Calculated properties

When PbGe3 (space group P3m1) (on the lattice of SnGe3) is calculated with SCAN, the computed band gap is 0.00 eV.
In the lab, MoS1.5Se0.5 (alloy, P63/mmc) shows an optical gap of 1.79 eV (1 layer, photoluminescence). When ordered MoS₁.₅Se₀.₅ (space group P3̄m1, No. 164) (+4.5% shear strain between [1-100] and [11-20]) is calculated with HSE06@PBE, the computed band gap is 1.01 eV.